ordered Hf0.5Zr0.5O2 [P-4m2], -0.8% biaxial strain in the (001) plane by SevenNet-0+D3(BJ) (machine-learned potential) -> average volume per atom 11.1 Å³/atom
NbW2Mo3 [C2/m], -1.6% biaxial strain in the (001) plane by PET-MAD-S 1.6 (machine-learned potential) -> average volume per atom 15.8 Å³/atom
YTaO4 [P-4m2], at 7.5 GPa by PET-OMAD-S (machine-learned potential) -> average volume per atom 10.8 Å³/atom [experimental value: YTaO4 (P2/c) at ambient pressure: volume = 12.25 Å³/atom (diffraction)]
ordered Hf0.5Zr0.5TiN [P2_1] by DFT-PBE -> average volume per atom 14.2 Å³/atom
ordered YSc0.5Ga0.5N2 [R-3m] by PET-OMAD-S (machine-learned potential) -> average volume per atom 12.2 Å³/atom
Zr2VN3 [C2/m], -1% biaxial strain in the (001) plane by MACE-MPA-0 (machine-learned potential) -> average volume per atom 11.2 Å³/atom
YInF6 [P4/mmm], +0.75% biaxial strain in the (110) plane by PET-MAD-S 1.6 (machine-learned potential) -> average volume per atom 19.3 Å³/atom
W2MoReS8 [P-6m2], at 1 GPa by rev-vdW-DF2 -> average volume per atom 17.5 Å³/atom
ZrC [P63mc], -3% biaxial strain in the (0001) plane by DFT-PBEsol -> average volume per atom 15.7 Å³/atom [experimental value: unstrained ZrC (Fm-3m): volume = 12.98 Å³/atom (298 K, diffraction)]
ScZrCo2In [Cmmm], at 5 GPa by PET-OMat-S (machine-learned potential) -> average volume per atom 16.4 Å³/atom
willemite-II Si3N4 by DFT (LDA) -> average volume per atom 9.4 Å³/atom [experimental value: Si3N4 (P63/m): volume = 10.40 Å³/atom (295 K, diffraction)]
ordered PtCd0.5Zn0.5 [P4/mmm] by PW91 -> average volume per atom 16.1 Å³/atom [experimental value: volume = 15.22 Å³/atom (diffraction)]